| crystal | symmetry | system | functional | remark | result | experiment |
|---|---|---|---|---|---|---|
| wurtzite BP | P63mc | -3.6% uniaxial strain along [0001] | HISS | - | calculated band gap Eg 1.96 eV | unstrained BP (F-43m): band gap 2.1 eV |
| MgCdSSe | P4/mmm, tetragonal | - | DFT-HSE06 | without LO-TO splitting | highest Γ-point phonon frequency 228 cm⁻¹ | - |
| Au-Bi compound AuBi | Cmcm, orthorhombic | - | PET-OMAD-S (machine-learned potential) | - | mean atomic volume 25.3 Å³ per atom | - |
| MnP-type palladium monosilicide | Pnma, orthorhombic | - | DFT-HSE06 | - | lowest zone-center optical phonon frequency (negative if imaginary) 91.99 cm⁻¹ | - |
| NbZr2SiC4 | P3m1, trigonal | - | DFT-HSE06 | - | lowest zone-center optical phonon frequency (negative if imaginary) 64.18 cm⁻¹ | - |
| Mn-Ni compound MnNi5 | Cmmm, orthorhombic | - | PBEsol+DMFT | - | highest long-lived on-site d-electron moment in the paramagnetic (PM) phase 3.486 Bohr magnetons; largest equal-time local magnetic moment of any d shell 3.657 Bohr magnetons | - |
| In2Al2N3As | Pm, monoclinic | -1% equibiaxial strain in (001) | DFT-PBEsol | without LO-TO splitting | highest Γ-point phonon frequency 641 cm⁻¹ | - |
| half-Heusler TiPtGe | - | under uniaxial strain of +1% in the [001] direction | DFT-r2SCAN | - | E_strain 0.628 meV atom⁻¹; axial stress under uniaxial loading (tensile positive) 1.208 GPa | - |
| KTlBa2Br6 | R3 | - | rev-vdW-DF2 | - | effective mass of electrons 1.51 m₀ | - |
| Al-Ga compound AlGa11 | Cm, monoclinic | - | DFT-r2SCAN | - | ΔEf 0.07 eV/atom | - |
| KMgBO3 | C2/c, monoclinic | - | DFT-PBEsol | - | mean atomic volume 11.6 Å³ per atom | KMgBO3 (P213): volume 13.30 Å³/atom (295 K, diffraction) |
| Nb-Ru compound Nb2Ru | P-3m1, trigonal | - | DFT (LDA) | doubtful: it includes the strain energy of another functional's geometry | ΔEf -0.20 eV/atom | - |
| Ta-Al-Pb compound Ta2Al3Pb | Fmmm, orthorhombic | - | optB88-vdW | - | density of states within about 0.2 eV of the Fermi energy 0.362 states/eV per atom | - |
| VN2S6 | R3 | +2.25% biaxial strain in the (0001) plane | r2SCAN+rVV10 | - | density of states within about 0.2 eV of the Fermi energy 0.369 states/eV per atom | - |
| TiNb2Mn3 | P4/mmm | +1% uniaxial strain along [100] | DFT-r2SCAN | - | density of states within about 0.2 eV of the Fermi energy 0.524 states/eV per atom; spin polarisation near the Fermi level -47.78 %; maximum site-projected spin moment 0.562 Bohr magnetons; E_strain 1.445 meV atom⁻¹; axial stress under uniaxial loading (tensile positive) 3.402 GPa | - |
| barium molybdenum oxide Ba2MoO4 | I4/mmm, tetragonal | - | sX-LDA | - | calculated band gap Eg 0.00 eV | - |